Computed values

With GGA-PBEsol, we obtain for TiGe2O6 (space group C2) an energy of formation of -2.15 eV per atom.

With DFT-LDA, we obtain for In5N2As3 (space group C2, No. 5) ((001)-plane biaxial strain: -1%) an energy relative to the unstrained cell of 1.700 meV/atom and a mean in-plane stress, positive in tension of -1.271 GPa.

With r²SCAN, we obtain for Li2BiPF12 (space group P-1, No. 2) a calculated smallest direct gap of 3.940 eV.

Experiment gives unstrained InP (sphalerite, F-43m) a band gap of 1.35 eV (at Γ). With DFT-LDA, we obtain for zinc-blende indium monophosphide (space group F-43m, No. 216) (applied [110]–[001] shear of +1.2%) a calculated smallest direct gap of 0.415 eV.

With r²SCAN, we obtain for PdCd (space group P-6m2, No. 187) a density of states within about 0.2 eV of the Fermi level of 0.372 states/eV per atom, a mean Fermi velocity of 8.572 10⁵ m/s, a shear modulus (Hill average) of 32.11 GPa, a Young's modulus (Hill average) of 88.14 GPa, an elastic constant C11 of 128.9 GPa and an elastic constant C12 of 90.21 GPa.

Calculations on GeSi3C3Sn (space group P3m1, No. 156) (under uniaxial strain of +0.8% in the [11-20] direction) with GGA-PBE yield a lattice constant a of 3.404 Å, a lattice constant c of 11.39 Å, a density of 4.504 g/cm³, a mean distance to the nearest neighbour of 1.969 Å, a shortest distance from Sn to its first shell of neighbours of 2.135 Å and a longest distance from Sn to its first shell of neighbours of 2.137 Å.

With GGA-PBE, we obtain for Fe2AlB2 MAB phase ((001)-plane biaxial strain: +1.6%) a longest distance from Al to its first shell of neighbours of 2.317 Å and a strain normal to the (001) plane of -1.238 %.

With r²SCAN, we obtain for CaCo11O16 (space group P-4m2) a largest spin moment on one atom of 2.570 μB.

Calculations on Cr4AlN3 (space group P6_3/mmc, No. 194) with PET-OMat-S (machine-learned potential) yield a lowest optical phonon at the zone centre (negative if imaginary) of 51.73 cm⁻¹.

Calculations on Sr2MgWO6 (space group P4/mcc) with PET-MAD-S 1.6+D3(BJ) (machine-learned potential) yield a highest zone-centre vibration of the computed cell of 876.2 cm⁻¹ and an energy relative to the I4/m order of 109.2 meV/atom.

With GGA-PBE, we obtain for matlockite-type SrFCl (space group P4/nmm) (+2.4% biaxial strain in the (001) plane) a calculated smallest direct gap of 5.736 eV.

Measurements on unstrained Y2Si2O7 (C2/m) find a volume of 12.91 Å³/atom (100 K, diffraction). Calculations on gamma-YDS ((001)-plane biaxial strain: -0.75%) with PET-OMat-S (machine-learned potential) yield a volume of 13.1 Å³ per atom.